When MgSc2SnN4 [I-42m] is calculated with HSE06 (remark: without LO-TO splitting), the ω_max(Γ) is 657 cm⁻¹.
We ran HSE06 on CdGaSbSe [R3m] (remark: without LO-TO splitting) and found that its ω_max(Γ) is 224 cm⁻¹.
When BaSrCuGa [R3m] is calculated with HSE06 (remark: without LO-TO splitting), the ω_max(Γ) is 152 cm⁻¹.
When K2CdSnS3Se [Cm] is calculated with r²SCAN (remark: without LO-TO splitting), the ω_max(Γ) is 344 cm⁻¹.
We ran HSE06 on CoSi2 [I4/mcm] (at 6 GPa) (remark: without LO-TO splitting) and found that its ω_max(Γ) is 468 cm⁻¹.
When CdZn7Se2Te6 [Pmm2] (+1.6% biaxial strain in the (010) plane) is calculated with PBEsol (remark: without LO-TO splitting), the ω_max(Γ) is 201 cm⁻¹.
When Sr4CoAu [P4/mmm] is calculated with r²SCAN (remark: without LO-TO splitting), the ω_max(Γ) is 121 cm⁻¹.
When YCuSe2 [R-3m] is calculated with HSE06 (remark: without LO-TO splitting), the ω_max(Γ) is 308 cm⁻¹.
We ran r2SCAN+rVV10 on HfSnS2Se2 [C2/m] (remark: without LO-TO splitting) and found that its ω_max(Γ) is 314 cm⁻¹.
When Ru3Zn [P4/mmm] is calculated with r²SCAN (remark: without LO-TO splitting), the ω_max(Γ) is 236 cm⁻¹.
When Co2Ge2STe3 [R3m] (on the lattice of Sn2Ge2STe3) is calculated with SevenNet-0 (machine-learned potential) (remark: without LO-TO splitting), the ω_max(Γ) is 217 cm⁻¹.
We ran PET-OMat-S (machine-learned potential) on CdSiBi2 [I-42d] (-2% uniaxial strain along [100]) (remark: without LO-TO splitting) and found that its ω_max(Γ) is 281 cm⁻¹.
We ran HSE06 on InGa3PSb3 [P3m1] (remark: without LO-TO splitting) and found that its ω_max(Γ) is 321 cm⁻¹.
We ran MACE-MPA-0 (machine-learned potential) on Hg3ZnSTe3 [R3m] (remark: without LO-TO splitting) and found that its ω_max(Γ) is 228 cm⁻¹.
We ran PET-OMat-S (machine-learned potential) on HfTiPd4Al2 [P-6m2] (remark: without LO-TO splitting) and found that its ω_max(Γ) is 320 cm⁻¹.
When BePb4S5 [Immm] is calculated with PBEsol (remark: without LO-TO splitting), the ω_max(Γ) is 316 cm⁻¹.
We ran SevenNet-0 (machine-learned potential) on CsTlSiCl5Br [Imm2] (remark: without LO-TO splitting) and found that its ω_max(Γ) is 468 cm⁻¹.
We ran PBEsol on Ga4As2BiP [I-4] (+0.8% biaxial strain in the (110) plane) (remark: without LO-TO splitting) and found that its ω_max(Γ) is 321 cm⁻¹.
We ran PET-OMAD-S (machine-learned potential) on Ti4BN3 [Pm-3m] (on the lattice of Hf4BN3) (remark: without LO-TO splitting) and found that its ω_max(Γ) is 531 cm⁻¹.
We ran PET-OMAD-S (machine-learned potential) on rock-salt GaTe [Fm-3m] (remark: without LO-TO splitting) and found that its ω_max(Γ) is 81 cm⁻¹. In experiments on GaTe (monoclinic layered, C2/m), the highest zone-centre phonon is 280 cm⁻¹ (300 K, Raman spectroscopy).
We ran r²SCAN on Hf2Mo3Pt [R-3m] (on the lattice of Hf2Ta3Pt) (remark: without LO-TO splitting) and found that its ω_max(Γ) is 247 cm⁻¹.
When Ag2PbBr4 [C2/m] (-0.75% biaxial strain in the (010) plane) is calculated with r²SCAN (remark: doubtful: it relaxed to a cell whose proportions differ from the given one's by over 8%; without LO-TO splitting), the ω_max(Γ) is 153 cm⁻¹.
We ran PET-OMat-S (machine-learned potential) on MgScPt [I4mm] (on the lattice of MgScNi) (remark: without LO-TO splitting) and found that its ω_max(Γ) is 312 cm⁻¹.
We ran PBEsol on PtPd2Al [P4/mmm] (on the lattice of PtPd2In) (remark: without LO-TO splitting) and found that its ω_max(Γ) is 182 cm⁻¹.
We ran r²SCAN on LiCuSc2Se4 [I-42m] (+5.4% shear strain between [100] and [001]) (remark: without LO-TO splitting) and found that its ω_max(Γ) is 319 cm⁻¹.
We ran PBEsol on HfMo [Fd-3m] (remark: without LO-TO splitting) and found that its ω_max(Γ) is 186 cm⁻¹.
We ran r²SCAN on Cs3SO4F [P-43m] (remark: without LO-TO splitting) and found that its ω_max(Γ) is 1054 cm⁻¹.
We ran SG4 on Hf2ZrInC [P4/mmm] (remark: without LO-TO splitting) and found that its ω_max(Γ) is 596 cm⁻¹.
When InGa6P7 [R3m] is calculated with PET-OMAD-S (machine-learned potential) (remark: without LO-TO splitting), the ω_max(Γ) is 375 cm⁻¹.
We ran r²SCAN on BeGaAlTe4 [I-4] (+1.6% biaxial strain in the (001) plane) (remark: without LO-TO splitting) and found that its ω_max(Γ) is 433 cm⁻¹.
We ran PBEsol on CoNiAgIr [Pmm2] (remark: without LO-TO splitting) and found that its ω_max(Γ) is 259 cm⁻¹.
We ran r2SCAN+D3(BJ) on Ge3SeS5 [R3] (remark: without LO-TO splitting) and found that its ω_max(Γ) is 388 cm⁻¹.